Simulation summary

[hybrid DFT (HSE06)] c-boron nitride, Si replacing B (Si(B)), 1 in 27 (remark: doubtful): net spin moment of the cell = 0.250 μB, largest spin moment on one atom = 0.008 μB
[DFT (LDA)] zincblende cadmium(II) selenide in F-43m, #216, P replacing Se (P(Se)), 1 in 16: lattice constant a = 5.979 Å, mean distance from the doped site to its 4 nearest neighbours = 2.448 Å, change in volume per atom = -0.928 %
[DFT (PBEsol)] cubic CuIr3 in Pm-3m, #221: density = 19.54 g/cm³, mean distance to the nearest neighbour = 2.679 Å, lattice constant a = 3.789 Å, mean distance from Ir to its 12 nearest neighbours = 2.679 Å, mean distance from Cu to its 12 nearest neighbours = 2.679 Å
[DFT (LDA)] orthorhombic Al2CuMg in Cmcm, #63, neutral H interstitial (H(i)), 32-atom cell, from the pure elements (remark: doubtful: it includes the strain energy of another functional's geometry): defect formation energy = 0.11 eV
[DFT (PBE)] PdNiGe in Amm2: density of states within about 0.2 eV of the Fermi level = 0.280 states/eV per atom, shear modulus (Hill average) = 41.89 GPa, Young's modulus (Hill average) = 115.5 GPa, Poisson's ratio (Hill average) = 0.379, longitudinal speed of sound in a polycrystal = 4.763 km/s, transverse speed of sound in a polycrystal = 2.105 km/s
[TPSS] orthorhombic Cd3S2Se in Imm2, #44, (010) slab, 18.8 Å film: ionization energy = 5.78 eV
[r²SCAN+rVV10] monoclinic HfSSe in P21/m, #11, 2D form, 2 layers (remark: doubtful: it includes the strain energy of another functional's geometry): cleavage energy = 0.28 J/m2
[DFT (PBEsol)] hexagonal CCrMoN in P-6m2, #187, (11-20) slab, 5.5 Å film (remark: doubtful): mean distance to the nearest neighbour = 1.953 Å, distance between the film's outermost nuclei = 3.999 Å, shortest distance between two atoms = 1.871 Å
[DFT (PBE)] Sb2Se2SnTe2, 2D form: mean electron mass = 0.10 m_e
[HSE06@PBE] monoclinic zirconium(IV) oxide in P21/c, #14, (001) slab, 10.4 Å film: computed band gap = 5.47 eV; vs experiment: bulk ZrO2 (P21/c): band gap = 5.5 eV
[DFT (PBE)] orthorhombic Pb4S4SeSn in Imm2, #44 (remark: doubtful: the gap is so narrow that the bands may be inverted): hole mass (harmonic mean over directions) = 0.109 m_e
[DFT (PBEsol)] trigonal GeSiW in P3212, #153: volume = 14.1 Å³/atom
[DFT (PBEsol)] trigonal CdHgS3Zn in P3m1, #156, (11-20) slab, 8.0 Å film: surface energy = 0.32 J/m2
[vdW-DF] orthorhombic BCoNi in Fmmm, #69, (110) slab, 7.1 Å film: work function = 4.62 eV
[rVV10] ε-Fe2N-type tungsten hemicarbide, neutral H interstitial (H(i)), 27-atom cell: density of states within about 0.4 eV of the Fermi level = 0.544 states/eV per atom
[PBEsol0] cubic ordered Al0.75In0.25Sb in P-43m, #215, neutral H interstitial (H(i)), 32-atom cell: net spin moment of the cell = 1 μB, largest spin moment on one atom = 0.107 μB
[GFN1-xTB (tight binding)] rhombohedral ordered Si0.5Ge0.5 in R-3m, #166, As replacing Ge (As(Ge)) (next to 4 Ge), 1 in 16: computed widest gap near the Fermi level = 0.282 eV, computed gap between filled and empty levels = 0.000 eV; vs experiment: Si0.5Ge0.5 (alloy, amorphous): optical gap = 1.45 eV (film, hydrogenated a-Si,Ge:H, about 50 at.% Ge, glow discharge, Tauc plot)
[DFT (PBEsol)] cubic PdSe2 (palladium diselenide) in Pa-3, #205, (001) slab, 6.2 Å film: computed band gap = 0.00 eV; vs experiment: bulk PdSe2 (layered pentagonal, Pbca): band gap = 0.5 eV (optical transmission and reflection)
[DFT (PBE)] orthorhombic AsNbPTa in Imm2, #44, (010) slab, 5.1 Å film: surface energy = 2.52 J/m2
[DFT (PBE)] HfSiO4 in Cmmm, Sc substituting for Hf, 1 in 4: computed widest gap near the Fermi level = 2.090 eV, computed gap between filled and empty levels = 0.000 eV; vs experiment: undoped HfSiO4 (amorphous): band gap = 6.0 eV
[DFT (PBE)] monoclinic NbS4W in Cm, #8, 2D form, 1 layer (remark: doubtful: it includes the strain energy of another functional's geometry): energy of formation = -0.95 eV/atom
[DFT (PBEsol)] orthorhombic Pd3Ti2 in Cmcm, #63, Ag replacing Pd (Ag(Pd)) (next to 4 Pd and 8 Ti), 8.33% Ag: density of states within about 0.4 eV of the Fermi level = 0.901 states/eV per atom
[DFT (LDA)] graphite (C) in P63/mmc, sheet, 1 layer: cleavage energy = 0.15 J/m2
[DFT (PBE)] HfTa2Mo2WC6 in Pm: density of states within about 0.4 eV of the Fermi level = 0.393 states/eV per atom, energy of mixing from HfTa2Mo3C6 and HfTa2W3C6 in the Pm structure = -3.498 meV/atom